{"compound": "C2 Cl4 Na3 Y3", "space_group": "P-3m1", "method": "r2SCAN", "net magnetic moment μ [Bohr magnetons per atom]": 0.00}
{"compound": "In1 Mg2 O6 Ta1", "space_group": "R3", "method": "r2SCAN", "crystallographic density D_x [g/cm³]": 6.53, "decomposition energy (negative if stable) [meV/atom]": 21, "E_coh per atom [eV per atom]": 5.85}
{"compound": "F6 Tl1 Y1", "space_group": "P-6m2", "method": "optB86b-vdW", "formation energy from the elements [eV per atom]": -3.01}
{"compound": "Ag1 La2 Mn1 O6", "space_group": "P2_1/c", "method": "PBE", "cell volume per atom [Å³/atom]": 13.3}
{"compound": "NiVOF5", "space_group": "Pc", "method": "r2SCAN+U+rVV10", "formation energy from the elements [eV per atom]": -2.54}
{"compound": "Fe1 Hf1 O13 Ta4", "space_group": "Amm2", "method": "PBE", "calculated band gap E_g [eV]": 0.00}
{"compound": "Ga1 O6 Sr2 Tc1", "space_group": "P4/mmm", "method": "r2SCAN", "crystallographic density D_x [g/cm³]": 6.08, "decomposition energy (negative if stable) [meV/atom]": 23, "E_coh per atom [eV per atom]": 5.41, "density of states at the Fermi energy [per eV per atom]": 0.22}
{"compound": "antifluorite disodium telluride", "method": "r2SCANh", "cell volume per atom [Å³/atom]": 32.1, "experiment": "volume = 32.60 Å³/atom (diffraction)"}
{"compound": "Ge1 Sb1 Sm1", "space_group": "Cmcm", "method": "r2SCAN", "formation energy from the elements [eV per atom]": -0.85}
{"compound": "Mn1 Ni4 O5", "space_group": "I4/mmm", "method": "r2SCAN+U", "cell volume per atom [Å³/atom]": 9.5}
{"compound": "InSBr", "space_group": "P21/c", "method": "r2SCAN", "decomposition energy (negative if stable) [meV/atom]": -2}
{"compound": "cubic germanium monotelluride", "space_group": "Fm-3m", "method": "PBE", "cell volume per atom [Å³/atom]": 27.2, "experiment": "volume = 27.16 Å³/atom (diffraction)"}
{"compound": "Br1 Cr1 Li2 Se2", "space_group": "R-3m", "method": "r2SCAN+rVV10", "remark": "the magnetic order is undecided", "maximum local magnetic moment [Bohr magnetons]": 2.94, "saturation magnetisation μ_0M_s [T]": 0.31, "energy of the lowest non-ferromagnetic order relative to the ferromagnetic state [meV per magnetic atom]": 0.0}
{"compound": "Eu1 Li1 Sb1", "space_group": "P-6m2", "method": "r2SCAN+rVV10", "formation energy from the elements [eV per atom]": -1.00}
{"compound": "c-hafnium dioxide", "method": "PBE", "cell volume per atom [Å³/atom]": 11.0, "experiment": "volume = 11.15 Å³/atom (diffraction)"}
{"compound": "Al1 Mn2 O6 Rb1", "space_group": "P1", "method": "r2SCAN+rVV10", "crystallographic density D_x [g/cm³]": 3.80, "decomposition energy (negative if stable) [meV/atom]": 7, "E_coh per atom [eV per atom]": 5.29}
{"compound": "Tl2Co3Se4", "space_group": "Ibam", "method": "r2SCAN", "net magnetic moment μ [Bohr magnetons per atom]": 0.00}
{"compound": "Li2HfF6", "space_group": "P-31m", "method": "PBE", "cell volume per atom [Å³/atom]": 11.5, "experiment": "volume = 11.06 Å³/atom (293 K, diffraction)"}
{"compound": "F7 Mn1 Os1", "space_group": "P3m1", "method": "PBE", "spontaneous magnetization μ_0M_s in GGA-PBE [T]": 0.16}
{"compound": "hexagonal lithium cadmium borate", "method": "r2SCAN", "incompressibility [GPa]": 97}
{"compound": "Cs6Fe2O5", "space_group": "C2/m", "method": "r2SCAN+rVV10", "crystallographic density D_x [g/cm³]": 5.06, "decomposition energy (negative if stable) [meV/atom]": -6, "E_coh per atom [eV per atom]": 3.68}
{"compound": "europium diselenide (EuSe2)", "space_group": "Fddd", "method": "r2SCAN+rVV10", "formation energy from the elements [eV per atom]": -1.62}
{"compound": "Cd3 Mn1 Te4", "space_group": "Pmn2_1", "method": "HSE06", "calculated E_g (direct) [eV]": 1.92, "crystallographic density D_x [g/cm³]": 5.42}
{"compound": "Al1 F6 K1 Tl2", "space_group": "Fm-3m", "method": "HSE06", "calculated E_g (direct) [eV]": 5.86}
{"compound": "Ti3O", "space_group": "P6/mmm", "method": "PBEsol", "net magnetic moment μ [Bohr magnetons per atom]": 0.00}
{"compound": "B6 Fe1 V2", "space_group": "R-3m", "method": "r2SCAN", "maximum local magnetic moment [Bohr magnetons]": 2.84, "saturation magnetisation μ_0M_s [T]": 0.00, "modulus of the electron spin polarization P(E_F) [%]": 0.0, "energy of the lowest non-ferromagnetic order relative to the ferromagnetic state [meV per magnetic atom]": -13}
{"compound": "Fe1 Mo1 O6 Ra2", "space_group": "I4/mmm", "method": "r2SCAN", "crystallographic density D_x [g/cm³]": 8.43, "E_coh per atom [eV per atom]": 5.49, "density of states at the Fermi energy [per eV per atom]": 0.21}
{"compound": "Cr4 O9 Sr5", "space_group": "Amm2", "method": "r2SCAN+U", "mean altermagnetic spin-splitting energy ⟨ΔE⟩ [eV]": 0.000, "max. AM spin splitting [eV]": 0.00, "spin polarisation of the current along its most favourable direction [%]": 0.0}
{"compound": "Ge1 Li1 P1", "space_group": "P6_3mc", "method": "rev-vdW-DF2", "cell volume per atom [Å³/atom]": 18.7}
{"compound": "Cd1 Tl1 Zr4", "space_group": "I4_1/amd", "method": "r2SCAN+rVV10", "crystallographic density D_x [g/cm³]": 8.47, "E_coh per atom [eV per atom]": 4.75, "density of states at the Fermi energy [per eV per atom]": 0.655}
{"compound": "NpF5", "space_group": "I4/m", "method": "r2SCAN", "net magnetic moment μ [Bohr magnetons per atom]": 0.00}
{"compound": "alpha-mercury(II) iodide", "space_group": "P4_2/nmc", "method": "HSE06", "calculated E_g (direct) [eV]": 1.94, "experiment": "band gap = 2.13 eV (tetragonal, 300 K, direct)"}